Simulation summary

Formula	Symmetry	System	observed	Functional	Remark	Result
pyrochlore Pr2Pt2O7	-	temperature: 300	-	HSE06	-	c-axis κl at room temperature obtained by solving the BTE at the HSE06 level 13.81 W/m·K
orthorhombic Mg2Cu	Fddd, no. 70	-	-	r2SCAN, for the best-conducting or the mean polarisation	-	lowest plasmon excitation energy (polarization-averaged or polarized along the best-conducting direction) 11.33 eV
triclinic NaTl2AgMo9Se11	P-1, no. 2	-	-	HSE06	-	calculated smallest direct band-gap energy Eg,dir 1.52 eV; density 6.99 g/cm^3; decomposition energy ΔEd (compound minus competing phases) 4 meV/atom
monoclinic Cu2Pd3O8	C2/m, no. 12	-	-	r2SCAN+U	-	volume 11 Å³/atom
orthorhombic Ta2O5	Pmmn, no. 59	-	Ta2O5 (phase not stated): formation enthalpy -489 kcal/mol (298 K)	r2SCAN	-	E_form -3.1 eV per atom
hexagonal NaSnN	P6_3mc, no. 186	-	-	r2SCAN+rVV10	-	G 26 GPa; E 69 GPa
rhombohedral CuCmO2	R-3m, no. 166	-	-	r2SCAN+U	-	volume 17 Å³/atom
orthorhombic Cu6Zn6Al	Fmm2, no. 42	-	-	r2SCAN	-	total magnetic moment per atom 0.0 μ_B/atom
monoclinic Ta2CoNi4	C2/m, no. 12	-	-	r2SCAN	-	density 12.51 g/cm^3; decomposition energy ΔEd (compound minus competing phases) 38 meV/atom; cohesive energy 5.87 eV per atom; total DOS at the Fermi energy 0.31 per eV per atom
(100) orthorhombic HfZrOsPdSb2 surface	Pmm2, no. 25	-	-	r2SCAN	-	work function φ 4.0 eV
triclinic WMoO4	P-1, no. 2	-	-	HSE06	-	maximum on-site magnetic moment 1.17 μB; magnetisation μ0M 0.00 T
orthorhombic Cs3TaTe4	Pnma, no. 62	temperature: 300	-	r2SCAN+rVV10	-	LTC in the direction of easiest heat flow at room temperature from the phonon Boltzmann equation at the r2SCAN level 0.18 W/m·K; r2SCAN-BTE orientationally averaged lattice thermal conductivity at room temperature in the isotopically pure limit 0.17 W/m·K; Γ_4ph/Γ_total of heat-carrying phonons at room temperature (r2SCAN, BTE) 25.4 %; mean free path above which phonons carry half of the heat at room temperature (Boltzmann transport, r²SCAN) 2.2 nm; κL along a at room temperature (BTE, r2SCAN) 0.16 W/m·K; lattice contribution to the thermal conductivity along b at room temperature (Boltzmann transport, r2SCAN meta-GGA) 0.18 W/m·K
(111) tetragonal ZrSi2 surface	P4_2/nmc, no. 137	-	-	r2SCAN	-	surface formation energy 1.7 J/m²
HgGaAlSiAs4	P222	(010) surface	-	r2SCAN	may be polar	surface formation energy 0.7 J/m²
rhombohedral Li2BaTb2Sc2Te6	R-3m, no. 166	-	-	r2SCAN	-	middle principal plasma frequency normalised by the highest 1; solar-weighted absorptance of a planar surface 60 %; visible light transmittance of a film 10 nm thick 83 %; −Re(ε)/Im(ε) at a wavelength of 633 nm 0.16; spectral reflectance at 633 nm 26 %; 633 nm reflectivity contrast between light polarizations 38 points
tetragonal Nb2ON2F	I4/mmm, no. 139	-	-	r2SCAN	-	density 5.80 g/cm^3; decomposition energy ΔEd (compound minus competing phases) 21 meV/atom; cohesive energy 6.38 eV per atom; total DOS at the Fermi energy 0.18 per eV per atom
orthorhombic ZnSnO2	Pnnm, no. 58	-	-	r2SCAN+rVV10	-	E_form -1.5 eV per atom
orthorhombic Na2PdS2	Cmc2_1, no. 36	-	-	r2SCAN	-	density 3.63 g/cm^3; decomposition energy ΔEd (compound minus competing phases) -25 meV/atom; cohesive energy 3.43 eV per atom
tetragonal Cu5HgSn2Te4Se4	P-42m, no. 111	-	-	isotropic Eliashberg theory in r2SCAN	-	r2SCAN-based critical temperature within the isotropic Migdal–Eliashberg formalism 0.0 K
trigonal ScZr2N3	P-3m1, no. 164	-	-	PBEsol	-	G 169 GPa; E 414 GPa
tetragonal Rb4Au3Br	P4/mmm, no. 123	-	-	a thermal average over PBEsol's bands (fitted to HSE06's, with spin-orbit coupling)	-	hole conductivity effective mass (HSE06 bands) 0.281 m_0
tetragonal PrPd4Te2	P4_2/mnm, no. 136	-	-	r2SCAN	-	volume 20 Å³/atom
monoclinic MgZnAl2Sb2Te2	P2_1, no. 4	-	-	r2SCAN	-	E 62 GPa
tetragonal Ti5ON4	I4/m, no. 87	-	-	r2SCAN	-	total magnetic moment per atom 0.0 μ_B/atom
monoclinic CuMoO4	P2_1/c, no. 14	-	CuMoO4 (γ, P-1): bulk modulus 68 GPa (third-order Birch-Murnaghan fit, B' = 3.1, high-pressure powder XRD)	r2SCAN+U	-	B0 28 GPa
tetragonal CdPb	I4_1md, no. 109	-	-	r2SCAN	-	width of the photon-energy interval showing hyperbolic behaviour 0.00 eV; chroma in the L*a*b* color space 3; L* colour parameter 88; CIELAB a* 3; b* 1; minimum plasma energy over polarizations 6.05 eV
Sc4SiN3	P63/mmc	-	-	r2SCAN	-	density 3.94 g/cm^3; decomposition energy ΔEd (compound minus competing phases) 70 meV/atom; cohesive energy 6.17 eV per atom; total DOS at the Fermi energy 0.15 per eV per atom
orthorhombic CuGe3N4	Aea2, no. 41	-	-	Meep, on r2SCAN+rVV10 with the gap of HSE06	-	wire-grid polarisation extinction ratio for 193 nm light 34.3 dB; optical transmission through the wire-grid polarizer (WGP) at 193 nm 24 %
Tl2PbBiIn3S8	C2/m	-	-	r2SCAN	-	G 25 GPa; E 64 GPa
monoclinic CuSeCl5	C2, no. 5	temperature: 300, bands: hse06, carriers: electrons, doping: 19	-	r2SCAN's bands fitted to HSE06's (with spin-orbit coupling)	-	band gap used in the calculation (HSE06 with spin-orbit coupling) 1.18 eV
DyMg	Pm-3m	-	volume 27.13 Å³/atom (diffraction)	r2SCAN, at 300 K with vibrations	-	r2SCAN volume at room temperature including vibrational effects 27.52 Å³/atom
tetragonal Nb5Ni4P4	I4/m, no. 87	-	-	r2SCAN+rVV10	-	current spin polarization P (majority minus minority) 0.00 %; √⟨v_F²⟩ 2.69 10⁵ m/s; min. plasma freq. over all directions 2.32 eV; ρλ figure of merit 23.6 10⁻¹⁶ Ω m²; resistivity times electron mean free path along the axis where the product is smallest 21.0 10⁻¹⁶ Ω m²; ρλ along the worst axis 25.1 10⁻¹⁶ Ω m²